Computed values

With HSEsol, we obtain for the zinc aluminum telluride Zn3Al2Te6 (Pmm2) an average volume per atom of 30 A^3/atom.

With r2SCAN, we obtain for CsAlSe2 (C2/c) an average volume per atom of 35 A^3/atom.

With r2SCAN+D4, we obtain for (P4S4)(NH3)2 (P1) an average volume per atom of 17 A^3/atom.

Calculations on CsSnBr2Cl (Pnma) with r2SCAN+rVV10 yield an average volume per atom of 36 A^3/atom.

Calculations on CuMnOF2 (P-1) with r2SCAN+rVV10 yield an average volume per atom of 12 A^3/atom.

Calculations on LiZnHB2O5 (P1) with HSE06 yield an average volume per atom of 10 A^3/atom.

With r2SCAN+rVV10, we obtain for TlAs (P21/c) an average volume per atom of 28 A^3/atom.

With r2SCAN+U, we obtain for the indium titanium oxide InTiO3 (R-3) (spin polarization neglected) an average volume per atom of 19 A^3/atom.

Calculations on KIO3 (R3c) with HSE06 yield an average volume per atom of 18 A^3/atom. When KIO3 (P1) is measured, the volume is 17.76 Å³/atom (diffraction).

Calculations on the lutetium ruthenium silicide LuRu3Si2 (P6/mmm) with r2SCAN yield an average volume per atom of 16 A^3/atom.

Calculations on intermetallic YPtSn (P4/nmm) with r2SCAN yield an average volume per atom of 23 A^3/atom.

With HSE06, we obtain for Lu3O4F (R-3m) an average volume per atom of 13 A^3/atom.

Calculations on Na3Cu7S7 (P-6m2) with r2SCAN yield an average volume per atom of 17 A^3/atom.

With PBE, we obtain for the scandium nickel antimonide Sc5Ni4Sb5 (I-4) an average volume per atom of 20 A^3/atom.

With r2SCAN, we obtain for Cs2Zr5Xe3S10 (C2/m) an average volume per atom of 28 A^3/atom.

Calculations on TaAs2 (C2/m) with r2SCAN yield an average volume per atom of 18 A^3/atom.